Computed values

According to PET-MAD-S 1.6 (machine-learned potential), NbMoCN (space group R3m) has a compression modulus of 275 GPa.
In the lab, AgGaTe2 (I-42d) shows a volume of 29.51 Å³/atom (diffraction). At the optB88-vdW level, AgGaTe2 (space group R3m) shows a volume per atom of 27.0 Å³ per atom.
According to GLLB-SC, BiSbO4 (space group Cmmm) (+2.4% uniaxial strain along [001]) has a calculated E_g of 1.78 eV.
At the DFT-PBE level, Sr2GaSbO6 (space group P4/mmm) shows an elastic constant C33 of 215.1 GPa, an elastic constant C44 of 84.20 GPa, a Voigt-Reuss-Hill Poisson ratio ν_VRH of 0.236, an isotropic aggregate V_P of 6.561 km s⁻¹, a speed of sound (shear waves, polycrystal) of 3.855 km s⁻¹ and a Debye temperature (elastic) of 543.1 K.